Simulation summary

Calculations on HfSi₂O₆ (space group No. 15) with Boltzmann equation in r2SCAN yield a relative coherence contribution to the lattice thermal conductivity at 300 K (BTE, r2SCAN) of 2.71 %, a max/min LTC anisotropy at 300 K (DFT-r2SCAN + BTE) of 1.56, a smallest eigenvalue of the κL tensor at 300 K (r2SCAN-BTE) of 8.83 W/(m K), a mean relative spectral width of the phonon modes at 300 K from Boltzmann transport theory at the r²SCAN level of 1.10 %, a directionally averaged lattice thermal conductivity κL at 300 K from the r2SCAN phonon BTE of 10.77 W/(m K) and a mean phonon thermal conductivity κph at 300 K and 20 nm grain size calculated with the r2SCAN functional of 4.15 W/(m K).
With DFT-r2SCAN, we obtain for the NdCd₆(100) surface (space group No. 139) a surface energy σ of 0.7 J/m^2.
With isotropic Eliashberg theory in r2SCAN, we obtain for Tb₃Tm (space group No. 139) a superconducting transition temperature from isotropic Eliashberg theory of 3.4 K.
With r2SCAN+rVV10, we obtain for Bi₃ScS₆ (space group No. 148) a formation energy per atom of -0.8 eV atom⁻¹.
Calculations on orthorhombic strontium digermanide with DFT-r2SCAN yield a κ_lat along the a axis at 300 K from the phonon Boltzmann equation in r2SCAN of 0.99 W/(m K), a κph(300 K) parallel to b from the Peierls–Boltzmann equation at the r²SCAN level of 1.24 W/(m K), a lattice thermal conductivity along [001] at 300 K obtained by solving the BTE with r2SCAN force constants of 1.14 W/(m K), a κ-weighted median phonon MFP (r2SCAN, BTE, 300 K) of 22.4 nm, an isotropic average of the lattice thermal conductivity tensor at 300 K without isotopic disorder (phonon Boltzmann equation, r2SCAN meta-GGA) of 1.13 W/(m K) and a four-phonon (4ph) share of scattering among the phonons responsible for heat transport at 300 K from the Peierls–Boltzmann equation in r2SCAN of 8.0 %.
Calculations on BeGeAs₂ (space group No. 122) (temperature: 300) with DFT-HSE06 yield a HSE06 lattice thermal conductivity κ_lat in the c direction at 300 K from the phonon Boltzmann equation of 49.99 W/(m K).
With DFT-r2SCAN, we obtain for TlWSbO₆ (space group No. 46) a compression modulus of 106 GPa.
Experimentally, CdF2 (Fm-3m) has a formation enthalpy of -700.4 kJ/mol (298 K, fluorine bomb calorimetry). With DFT-r2SCAN, we obtain for fluorite cadmium(II) fluoride a formation energy per atom of -2.5 eV atom⁻¹.
Calculations on monoclinic wolframite scandium orthoniobate with r2SCAN, with a core hole yield an average O 1s binding energy (core-hole method) of 527.62 eV and a span of 1s XPS binding energies over all oxygen sites of 0.14 eV.
With HSE06, on the structure from r2SCAN, of the electrons alone, at long wavelengths, we obtain for K₃V₃O₈ (space group No. 164) a birefringence Δn of 0.083 and an index of refraction (n) of 1.903.
Experiment gives HfSiO4 (I41/amd) a highest zone-centre phonon of 1018 cm⁻¹ (Raman spectroscopy). Calculations on zircon-type hafnium orthosilicate with DFT-r2SCAN (remark: without LO-TO splitting) yield a maximum zone-center phonon frequency (no LO-TO splitting) of 1026 cm^-1.
Calculations on BiInS₄ (space group No. 10) with vdW-DF3-opt2 yield a magnetic moment per atom of 0.0 μB/atom.
As measured, HgIn2S4 (Fd-3m) has a volume of 22.57 Å³/atom (diffraction). With DFT-r2SCAN, we obtain for spinel mercury thioindate a volume of 23 Å³ per atom.
Calculations on BaSCl (space group No. 71) with G₀W₀@r2SCAN yield an onset energy of fast electron-initiated impact ionization (G0W0) of 9.58 eV, a theoretical G0W0 quasiparticle gap used in the ionisation rate calculation of 4.67 eV, an onset energy of fast impact ionization for holes (G0W0) of 9.9 eV and a G0W0 electron lifetime at 15 eV above the CBM of 1.06 fs.
In experiments on LiCaPb (P-6m2), the volume is 25.73 Å³/atom (293 K, diffraction). Calculations on LiCaPb (space group P-6m2) with DFT-r2SCAN yield a volume of 26 Å³ per atom.
With DFT-r2SCAN, we obtain for the La₂GeS(101) surface (space group No. 141) a work function of 2.8 eV.